{"compound": "fcc rhenium", "method": "PBEsol", "ν_VRH": 0.282, "longitudinal wave speed c_L in a polycrystal [km s⁻¹]": 5.575, "transverse elastic wave velocity in the polycrystal [km s⁻¹]": 3.073, "Θ_D (elastic) [K]": 417.2, "measured": "Re (P63/mmc): transverse speed of sound = 2.89 km/s (polycrystal); Re (hcp, P63/mmc): Poisson's ratio = 0.3, longitudinal speed of sound = 5360 m/s, or 5.36 km/s (293 K); Re (phase not stated): Debye temperature = 430 K (calorimetric, from low-temperature heat capacity)"}
{"compound": "rock-salt KCl", "space_group": "Fm-3m", "method": "PBEsol", "ν_VRH": 0.273, "longitudinal wave speed c_L in a polycrystal [km s⁻¹]": 3.969, "transverse elastic wave velocity in the polycrystal [km s⁻¹]": 2.219, "Θ_D (elastic) [K]": 235.5, "measured": "Poisson's ratio = 0.29 (rocksalt), longitudinal speed of sound = 3.928 km/s (rock salt, single crystal, 297 K, Hill average of single-crystal elastic constants, resonance), transverse speed of sound = 2.17 km/s (from the shear modulus and density), Debye temperature = 227 K (from elastic constants at ordinary temperatures)"}
{"compound": "γ-cuprous bromide", "system": "at 0.5 GPa", "method": "PBEsol", "ν_VRH": 0.399, "longitudinal wave speed c_L in a polycrystal [km s⁻¹]": 3.669, "transverse elastic wave velocity in the polycrystal [km s⁻¹]": 1.504, "Θ_D (elastic) [K]": 181.9, "measured": "CuBr (F-43m) at ambient pressure: longitudinal speed of sound = 3.33 km/s (single crystal, low temperature, resonant Brillouin scattering), Debye temperature = 207 K (300 K)"}
{"compound": "BeTe", "space_group": "F-43m", "method": "PBEsol", "ν_VRH": 0.224, "longitudinal wave speed c_L in a polycrystal [km s⁻¹]": 4.751, "transverse elastic wave velocity in the polycrystal [km s⁻¹]": 2.834, "Θ_D (elastic) [K]": 333.1}
{"compound": "Li2MoO4", "space_group": "Fd-3m", "method": "PBEsol", "ν_VRH": 0.273, "longitudinal wave speed c_L in a polycrystal [km s⁻¹]": 5.617, "transverse elastic wave velocity in the polycrystal [km s⁻¹]": 3.139, "Θ_D (elastic) [K]": 474.0}
{"compound": "tetragonal B2NP", "space_group": "I-42d, #122", "system": "+1% biaxial strain in the (110) plane", "method": "PBEsol", "ν_VRH": 0.136, "longitudinal wave speed c_L in a polycrystal [km s⁻¹]": 12.73, "transverse elastic wave velocity in the polycrystal [km s⁻¹]": 8.266, "Θ_D (elastic) [K]": 1315}
{"compound": "rock-salt KBr", "space_group": "Fm-3m", "system": "at 1.5 GPa", "method": "PBE", "ν_VRH": 0.310, "longitudinal wave speed c_L in a polycrystal [km s⁻¹]": 3.351, "transverse elastic wave velocity in the polycrystal [km s⁻¹]": 1.759, "Θ_D (elastic) [K]": 180.1, "measured": "KBr (Fm-3m) at ambient pressure: Poisson's ratio = 0.282 (isotropic average of measured elastic constants), longitudinal speed of sound = 3.075 km/s (isotropic speed), Debye temperature = 180 K (calorimetric); KBr (rock salt, Fm-3m) at ambient pressure: transverse speed of sound = 1.696 km/s (single crystal, 300 K, Hill average of single-crystal constants, ultrasonic pulse)"}
{"compound": "indium(III) antimonide-I", "system": "at 6 GPa", "method": "PBEsol", "ν_VRH": 0.367, "longitudinal wave speed c_L in a polycrystal [km s⁻¹]": 3.933, "transverse elastic wave velocity in the polycrystal [km s⁻¹]": 1.805, "Θ_D (elastic) [K]": 192.5, "measured": "InSb (F-43m) at ambient pressure: Poisson's ratio = 0.298 (isotropic average of measured elastic constants), longitudinal speed of sound = 3.66 km/s (298 K), transverse speed of sound = 1.91 km/s (293 K); InSb (zincblende, F-43m) at ambient pressure: Debye temperature = 208 K (from elastic constants, referred to 0 K)"}
{"compound": "cubic SrF2", "space_group": "Fm-3m", "method": "PET-OMAD-S (machine-learned potential)", "ν_VRH": 0.293, "longitudinal wave speed c_L in a polycrystal [km s⁻¹]": 5.267, "transverse elastic wave velocity in the polycrystal [km s⁻¹]": 2.848, "Θ_D (elastic) [K]": 376.4, "measured": "Poisson's ratio = 0.29, longitudinal speed of sound = 5.435 km/s (fluorite), transverse speed of sound = 2.92 km/s (fluorite), Debye temperature = 374.7 K (fluorite, 298 K, from elastic constants, Hill average of single-crystal constants, ultrasonic pulse)"}
{"compound": "cubic Pt2Sc", "space_group": "Fd-3m, #227", "method": "LDA", "ν_VRH": 0.303, "longitudinal wave speed c_L in a polycrystal [km s⁻¹]": 4.920, "transverse elastic wave velocity in the polycrystal [km s⁻¹]": 2.616, "Θ_D (elastic) [K]": 340.8}
{"compound": "rock salt scandium antimonide", "space_group": "Fm-3m, #225", "method": "PBEsol", "ν_VRH": 0.275, "longitudinal wave speed c_L in a polycrystal [km s⁻¹]": 4.657, "transverse elastic wave velocity in the polycrystal [km s⁻¹]": 2.595, "Θ_D (elastic) [K]": 296.2}
{"compound": "rock salt rubidium iodide", "method": "PBEsol", "ν_VRH": 0.294, "longitudinal wave speed c_L in a polycrystal [km s⁻¹]": 2.232, "transverse elastic wave velocity in the polycrystal [km s⁻¹]": 1.206, "Θ_D (elastic) [K]": 109.8, "measured": "Poisson's ratio = 0.303 (isotropic average of measured elastic constants), longitudinal speed of sound = 2.231 km/s (NaCl structure, polycrystal, derived from elastic constants and density, VRH average), transverse speed of sound = 1.198 km/s (298 K), Debye temperature = 103 K (0 K)"}